Calculated properties

With MACE-MPA-0 (machine-learned potential), we obtain for TiAuIn2 (P4/mmm) a compression modulus of 89 GPa.
Calculations on monoclinic WO3 (P21/c) (+1% [010] uniaxial strain) with DFT-PBEsol (remark: doubtful: the cells may differ in a second way, such as a distortion that only some of them made, so their differences needn't come from the stated change) yield a strain energy of -0.112 meV per atom and an applied uniaxial stress (σ > 0 for tension) of -0.104 GPa.
With DFT-PBEsol, we obtain for γ-Ni2SiO4 (ε_biax = +1.5% in the (111) plane) a maximum atom-resolved spin moment of 1.580 μB, a strain energy of 4.252 meV per atom and a mean in-plane stress σ_∥ (positive = tensile) of 4.887 GPa. When unstrained Ni2SiO4 (Pnma) is measured, the ordered moment is 2.08 μB (for Ni, 2 K, neutron powder diffraction).
With DFT-PBEsol, we obtain for Ta5Rh (P4/mmm) a N(E) within ~0.2 eV of E_F of 0.793 states/eV per atom, a G_H of 66.49 GPa, an E_VRH of 181.6 GPa, a c11 of 290.6 GPa, a c12 of 214.2 GPa and a c13 of 178.0 GPa.
Calculations on TaRu2Al (Fm-3m) (in the unit cell of TaCo2Al) with MACE-MPA-0 (machine-learned potential) (remark: without LO-TO splitting) yield a highest Γ-point phonon frequency of 380 cm^-1.
With rMS-RPBEl, we obtain for GePTe3 (R-3) a calculated E_gap of 0.00 eV.
With PET-OMat-S (machine-learned potential), we obtain for Hf2Si (P63/mmc) an E_form of -0.45 eV/atom. In experiments on Hf2Si (I4/mcm), the formation enthalpy is -188.3 kJ/mol.
Calculations on GaAl2As3 (I-4m2) (+1% uniaxial strain along [001]) with PET-MAD-S 1.6 (machine-learned potential) yield a V/N of 23.0 Å³/atom.
Calculations on Hf2N2S (Immm) with WC yield a V/N of 16.3 Å³/atom.
With optB88-vdW, we obtain for CaInSn4 (C2/m) a N(E) within ~0.4 eV of E_F of 0.461 states/eV per atom.
With DFT-HSE06, we obtain for NbZr2C (Cmcm) (+3% equibiaxial strain in (010), other strain components zero) a N(E) within ~0.2 eV of E_F of 0.728 states/eV per atom, a strain energy of 30.97 meV per atom and a mean in-plane stress σ_∥ (positive = tensile) of 9.351 GPa.
Calculations on TaP (Pnma) with DFT-PBEsol yield a bulk resistivity at room temperature of 45.5 μΩ·cm. In experiments on TaP (I41md), the resistivity is 77.98 μΩ cm (single crystal, in the basal plane, 300 K, dc transport in a PPMS).